Computed values

1. rhombohedral HfFe₃ intermetallic [R3̄m]: DFT (PBEsol) magnetic moment per atom 1.4 μB per atom
2. trigonal gadolinium oxide (Gd₂O₃) [P3̄m1], at the lattice parameters of Y₂O₃: DFT (PBEsol) magnetic moment per atom 2.8 μB per atom
3. TiNbO4 [I-4m2], +1.6% uniaxial strain along [110]: DFT (r2SCAN) magnetic moment per atom 0.1 μB per atom
4. orthorhombic iron nickel boride (Fe₃NiB₄) [Pmn2₁], (100) plane strained biaxially by +2.25%: DFT (PBEsol) magnetic moment per atom 0.3 μB per atom
5. tetragonal hafnium niobium vanadium nitride (Hf₂Nb₂VN₅) [I4/mmm]: PW91 magnetic moment per atom 0.1 μB per atom
6. Co2NiCu [R3m], +2.4% biaxial strain in the (10-10) plane, other dimensions held: DFT (r2SCAN) magnetic moment per atom 1.1 μB per atom
7. triclinic potassium silver cobalt oxide (KAgCoO₂) [P1̄]: DFT (r2SCAN) magnetic moment per atom 0.1 μB per atom
8. L10 CoPt, ferromagnetic: DFT (PBE) magnetic moment per atom 1.1 μB per atom [measured: CoPt (P4/mmm): net moment = 1.2 μB/atom]
9. trigonal TaReS₂Se₂ [P3m1]: PBE+D3(BJ) magnetic moment per atom 0.0 μB per atom
10. rhombohedral sodium lithium osmium oxide (Na₂LiOs₂O₆) [R3̄]: DFT (LDA) magnetic moment per atom 0.0 μB per atom
11. hexagonal copper zinc oxide (CuZnO₂) [P6̄m2]: DFT (LDA) (remark: doubtful) magnetic moment per atom 0.0 μB per atom
12. rhombohedral TiOF [R3̄m]: AM05 magnetic moment per atom 0.3 μB per atom
13. rhombohedral lithium nickel fluoride (LiNiF₃) [R3̄]: DFT (r2SCAN) magnetic moment per atom 0.0 μB per atom
14. Cr₄S₃OBr₄, two-dimensional crystal: PBE+U magnetic moment per atom 1.0 μB per atom
15. Fe3Co2Ni [P4/mmm], +3% uniaxial strain along [001], other dimensions held: DFT (LDA) magnetic moment per atom 2.0 μB per atom
16. beta-Fe₂PO₅, under uniaxial strain of +1% in the [110] direction, other dimensions fixed: DFT (r2SCAN) magnetic moment per atom 0.0 μB per atom
17. monoclinic hafnium niobium vanadium oxide (HfNbV₂O₈) [C2/m], (100) plane strained biaxially by +1.2%: DFT (PBE) magnetic moment per atom 0.2 μB per atom
18. Heusler TmAu₂In: PBE+U magnetic moment per atom 0.3 μB per atom
19. L10 NiFe [P4/mmm], at 3 GPa: DFT (PBE) magnetic moment per atom 1.6 μB per atom [measured: Fe0.5Ni0.5 (alloy, Fm-3m) at ambient pressure: saturation moment per atom = 1.69 μB (experimental value quoted from Swartzendruber et al.)]
20. stannite Cu₂CoSiS₄, (001) plane strained biaxially by +1.6%: DFT (PBEsol) magnetic moment per atom 0.0 μB per atom
21. FeB2 [P6/mmm], -2.4% uniaxial strain along [0001]: DFT (PBEsol) magnetic moment per atom 0.2 μB per atom
22. tetragonal TaCo₇ intermetallic [P4/mmm], at the lattice parameters of MnCo₇: DFT (PBEsol) magnetic moment per atom 1.0 μB per atom
23. tetragonal cobalt zinc iridium oxide (CoZnIrO₄) [P4₁22]: DFT (r2SCAN) magnetic moment per atom 0.6 μB per atom
24. orthorhombic iron antimonide (FeSb) [Cmcm], (001) plane strained biaxially by +1%: rSCAN magnetic moment per atom 0.0 μB per atom
25. LaFeSe3 [Pm-3m]: SCAN magnetic moment per atom 0.7 μB per atom
26. cubic neodymium vanadium oxide (NdVO₃) [Pm3̄m], at the lattice parameters of NdCrO₃: r2SCAN+rVV10 magnetic moment per atom 1.0 μB per atom
27. hexagonal vanadium titanium germanide (V₃Ti₂Ge₃) [P6₃/mcm], at the lattice parameters of Hf₃Ti₂Ge₃: DFT (PBE) magnetic moment per atom 0.3 μB per atom
28. cubic vanadium molybdenum ruthenium boride (V₃MoRu₂B) [Fd3̄m]: DFT (PBE) magnetic moment per atom 0.0 μB per atom
29. monoclinic vanadium platinum sulfide (VPtS₄) [P2/m]: PBE+D3(BJ) magnetic moment per atom 0.2 μB per atom
30. β-Cu2P2O7 [C2/m], at 3 GPa: DFT (PBEsol) magnetic moment per atom 0.2 μB per atom
31. NiAs-type MnSb [P6₃/mmc], (0001) plane strained biaxially by +2%: DFT (r2SCAN) magnetic moment per atom 1.8 μB per atom [measured: unstrained MnSb (P63/mmc): saturation moment per atom = 1.76 μB (0 K)]
32. cubic bismuth titanium cobalt oxide (Bi₂TiCoO₆) [Fm3̄m]: DFT (PBEsol) magnetic moment per atom 0.1 μB per atom